{"formula": "WRu3O8", "sg": "P2/m", "xc": "optB86b-vdW", "remark": "doubtful: the average over energy may be far from the value at the Fermi level itself, and can even change the other way", "DOS near EF (about ±0.4 eV) [states/eV per atom]": 0.648}
{"formula": "aluminum bismuth arsenide (Al2BiAs)", "sg": "P-4m2, No. 115", "xc": "DFT (LDA)", "minimum optical phonon frequency ω_min at the Γ point (imaginary modes negative) [cm⁻¹]": 61.19}
{"formula": "Ba1 Bi1 Hf1 Na1 O6", "sg": "F-43m, No. 216", "case": "-2.25% uniaxial strain along [110]", "xc": "DFT-r2SCAN", "remark": "doubtful", "harmonic mean of the directional hole effective masses [m_0]": 1.462}
{"formula": "intermetallic Au2Sn", "sg": "P6_3/mmc, No. 194", "xc": "DFT-PBEsol", "DOS near EF (about ±0.2 eV) [states/eV per atom]": 0.348}
{"formula": "SnSb (tin antimonide)", "sg": "Pmna, No. 53", "case": "-1% biaxial strain in the (001) plane", "xc": "DFT-PBEsol", "maximum distance from Sn to its first-shell neighbors [Å]": 3.168, "perpendicular strain ε⊥ along the (001) normal [%]": 1.186}
{"formula": "B1 Mo2 P1 W2", "sg": "P2_1, No. 4", "xc": "DFT-r2SCAN", "minimum distance from W to its nearest neighbors [Å]": 2.250, "maximum distance from W to its first-shell neighbors [Å]": 2.431}
{"formula": "hafnium vanadium oxide (HfVO4)", "sg": "Pmn2_1, No. 31", "xc": "MACE-MPA-0 (machine-learned potential)", "remark": "without LO-TO splitting", "highest Γ-point phonon frequency [cm⁻¹]": 630}
{"formula": "Ge1 Se6 Sn2", "case": "2D sheet, +6% biaxial strain in its plane", "xc": "HSE06@PBE", "CBM depth below vacuum [eV]": 5.46}
{"formula": "MgCdAl4O8", "sg": "F-43m", "xc": "DFT-PBE", "conduction-band effective mass [m_0]": 0.35}
{"formula": "Ba2TiSnO6", "sg": "P4mm", "case": "+0.5% biaxial strain in the (001) plane", "xc": "GLLB-SC", "theoretical band gap Eg [eV]": 4.27}
{"formula": "Ge1 O6 Si1 Ti1", "sg": "P2, No. 3", "case": "-3% biaxial strain in the (001) plane", "xc": "DFT-PBEsol", "volume [A^3/atom]": 16.3}
{"formula": "NbWS3Se", "sg": "P3m1", "case": "+2.4% biaxial strain in the (0001) plane, other dimensions held", "xc": "GFN1-xTB (tight binding)", "remark": "doubtful: the average over energy may be far from the value at the Fermi level itself, and can even change the other way", "DOS near EF (about ±0.2 eV) [states/eV per atom]": 0.806}
{"formula": "3C-aluminum nitride", "xc": "PW91", "Voigt-Reuss-Hill Poisson ratio ν_VRH": 0.242, "theoretical Vickers hardness (Hv, empirical model) [GPa]": 18.38, "longitudinal sound velocity vl (polycrystalline) [km s⁻¹]": 10.57, "shear sound speed (polycrystalline) [km s⁻¹]": 6.170, "Debye temperature from elastic constants [K]": 926.2, "observed": "AlN (P63mc): Poisson's ratio 0.24 (ceramic, 298 K, hot-pressed), longitudinal speed of sound 10.45 km/s (ceramic, sintered, 1-2% porosity, typical value), transverse speed of sound 6280 m/s (ceramic), Debye temperature 1150 K (298 K); AlN (wurtzite, P63mc): Knoop hardness 1200 kgf/mm² (300 K)"}
{"formula": "InAlSb2", "sg": "P3m1", "case": "-0.75% uniaxial strain along [11-20]", "xc": "DFT-r2SCAN", "volume [A^3/atom]": 32.1}
{"formula": "LiFePO4 (lithium iron phosphate)", "sg": "I-4, No. 82", "case": "spins alternating (110) planes", "xc": "DFT-PBE", "largest local spin magnetic moment μ_spin [μ_B]": 3.511, "energy relative to the ferromagnetically initialized state [meV per Fe atom]": -5.14, "observed": "LiFePO4 (olivine, Pnma): ordered moment 3.8 μB (for Fe, neutron diffraction)"}
{"formula": "P1 Pb1 S1 Y1", "sg": "P4/mmm, No. 123", "xc": "RPBE", "remark": "doubtful", "DOS near EF (about ±0.2 eV) [states/eV per atom]": 0.046}
{"formula": "CsPbI3", "sg": "Pm-3m", "xc": "DFT-PBE", "bulk modulus [GPa]": 15, "observed": "CsPbI3 (Pnma): bulk modulus 14 GPa (powder, synchrotron XRD in a diamond anvil cell)"}
{"formula": "barium platinum oxide (BaPtO2)", "sg": "R-3m, No. 166", "xc": "DFT-PBE", "DOS near EF (about ±0.2 eV) [states/eV per atom]": 1.925, "mean Fermi velocity ⟨vF⟩ [10⁵ m/s]": 1.217}
{"formula": "intermetallic TiW", "sg": "Cmmm, No. 65", "xc": "DFT-PBEsol", "minimum optical phonon frequency ω_min at the Γ point (imaginary modes negative) [cm⁻¹]": 153.8}
{"formula": "ScBa2TaO6", "sg": "Pmm2", "xc": "DFT-PBEsol", "length of lattice vector a [Å]": 4.084, "cell length b [Å]": 8.274, "length of lattice vector c [Å]": 4.091, "volumetric mass density [g/cm3]": 7.167, "⟨dNN⟩ [Å]": 2.155}
{"formula": "Sr3ReH7", "sg": "P63/mmc", "xc": "DFT-PBEsol", "E_form [eV/atom]": -0.47}
{"formula": "ZnPbBi2", "sg": "P4/mmm", "xc": "DFT-PBEsol", "volume [A^3/atom]": 26.8}
{"formula": "vanadium iron phosphide (VFeP)", "sg": "F-43m, No. 216", "xc": "PET-OMat-S (machine-learned potential)", "longitudinal sound velocity vl (polycrystalline) [km s⁻¹]": 7.795, "shear sound speed (polycrystalline) [km s⁻¹]": 4.479, "Debye temperature from elastic constants [K]": 636.1}
{"formula": "Li1 O2 Sb1", "sg": "R-3m, No. 166", "xc": "DFT-PBE", "minimum optical phonon frequency ω_min at the Γ point (imaginary modes negative) [cm⁻¹]": -206.6}
{"formula": "ordered Ge0.75Si0.25O2", "sg": "P2/m, No. 10", "case": "-0.8% uniaxial strain along [001]", "xc": "rigid-ion Morse (force field)", "strain-induced change in total energy [meV/atom]": 0.623, "uniaxial tensile stress (negative in compression) [GPa]": -2.790}
{"formula": "B1 C1 Nb2", "sg": "R-3m, No. 166", "xc": "DFT-PBE", "remark": "doubtful: it includes the strain energy of another functional's geometry", "E_form [eV/atom]": -0.64}
{"formula": "Bi1 Ge1 In1 Te4", "case": "2D sheet, +0.5% biaxial strain in its plane", "xc": "DFT (LDA)", "remark": "doubtful", "ionization energy [eV]": 5.22}
{"formula": "S2 Se2 Sn1 Ti1", "case": "2D sheet, on the lattice of HfSnS2Se2", "xc": "DFT-PBEsol", "⟨dNN⟩ [Å]": 2.513, "vertical height h between the lowest and highest atoms [Å]": 3.102, "mean distance d_avg of the 6 nearest atoms from the Ti site [Å]": 2.537}
{"formula": "intermetallic Ni2CoSn", "sg": "F-43m, No. 216", "xc": "revPBE", "remark": "not the ground state", "E_form [eV/atom]": 0.01}
{"formula": "double perovskite Cs2AgInBr6", "sg": "Fm-3m", "case": "at 6 GPa", "xc": "DFT-PBEsol", "remark": "without LO-TO splitting", "highest Γ-point phonon frequency [cm⁻¹]": 234}
{"formula": "Pb2HfRuO6", "sg": "C2/m", "xc": "RPBE", "DOS near EF (about ±0.2 eV) [states/eV per atom]": 0.295, "spin polarisation of the electronic states near the Fermi level [%]": -97.38, "largest local spin magnetic moment μ_spin [μ_B]": 1.369}
{"formula": "Fe1 Nb1 O2 Se2", "sg": "P2/m, No. 10", "case": "spins alternating (100) planes", "xc": "rev-vdW-DF2", "net magnetic moment μ [μB per atom]": 0.00}